Computed values

Task: estimate the DFT-HSE06 result for rhombohedral Ag₃WO₃F₃ [R3].
Answer: theoretical smallest valence-to-conduction band gap at the same k-point 3.735 eV, orientationally averaged effective hole mass (harmonic average) 2.497 m_e, G_Hill 8.11 GPa, modulus of elasticity (Hill average) 22.94 GPa, elastic stiffness coefficient c11 71.88 GPa and elastic stiffness coefficient c12 50.20 GPa

Q: What does DFT-PBEsol give for rhombohedral Y₂SH₄ [R-3m]?
A: The theoretical smallest valence-to-conduction band gap at the same k-point is 1.008 eV.

Task: estimate the DFT-HSE06 result for tetragonal YScIn₂N₄ [P4mm] (under biaxial strain of +2% in the (001) plane, other dimensions fixed).
Answer: theoretical smallest valence-to-conduction band gap at the same k-point 1.766 eV, strain energy per atom 12.19 meV per atom and mean biaxial stress (tension positive) 7.226 GPa

Q: What does BLYP+D3(BJ) give for hexagonal Sr₃BPO₃ [P6₃/mmc]?
A: The theoretical smallest valence-to-conduction band gap at the same k-point is 2.446 eV.

Q: What does DFT-PBEsol give for KTlGeCl5Br [Imm2] (on the lattice of RbTlGeCl5Br)?
A: The theoretical smallest valence-to-conduction band gap at the same k-point is 1.473 eV.

Q: What does sX-LDA give for Rb2PdH6 [Fm-3m]?
A: The theoretical smallest valence-to-conduction band gap at the same k-point is 3.729 eV.

Q: What does DFT (LDA) give for orthorhombic GeSn₃O₄ [Amm2]?
A: The theoretical smallest valence-to-conduction band gap at the same k-point is 1.751 eV.

Task: estimate the DFT-HSE06 result for GaAlPBi [Pmm2] (on the lattice of GaAlPSb).
Answer: theoretical smallest valence-to-conduction band gap at the same k-point 0.493 eV

Q: What does DFT-HSE06 give for t-HfO₂ (-1.2% biaxial strain parallel to (001))?
A: The theoretical smallest valence-to-conduction band gap at the same k-point is 6.482 eV.
In experiments on unstrained HfO2 (monoclinic, P21/c), the smallest direct gap is 5.61 eV (powder, 300 K, diffuse reflectance).

Task: estimate the DFT-HSE06 result for ZnGaNO [Pca21].
Answer: theoretical smallest valence-to-conduction band gap at the same k-point 2.645 eV

Q: What does HISS give for tetragonal NaAgZnSiTe₄ [I-4]?
A: The theoretical smallest valence-to-conduction band gap at the same k-point is 2.574 eV.

Task: estimate the DD-RSH-CAM result for orthorhombic MgTiN₂ [Pmmn].
Answer: theoretical smallest valence-to-conduction band gap at the same k-point 1.725 eV

Q: What does rVV10 give for hexagonal InGaSSe [P6₃mc]?
A: The theoretical smallest valence-to-conduction band gap at the same k-point is 0.299 eV.

Task: estimate the HSE12s result for monoclinic C₂HgN₂S₂ [P2₁/c].
Answer: theoretical smallest valence-to-conduction band gap at the same k-point 3.760 eV

Q: What does HISS give for tetragonal SrCdF₄ [I4₁/a]?
A: The theoretical smallest valence-to-conduction band gap at the same k-point is 7.711 eV, the elastic stiffness coefficient c11 is 114.0 GPa, the elastic stiffness coefficient c12 is 40.72 GPa, the elastic stiffness coefficient c13 is 19.43 GPa, the elastic stiffness coefficient c33 is 80.45 GPa and the elastic stiffness coefficient c44 is 18.18 GPa.

Task: estimate the PBE0 result for orthorhombic In₄GaAsSb₄ [Imm2] (under 4.5 GPa).
Answer: theoretical smallest valence-to-conduction band gap at the same k-point 1.169 eV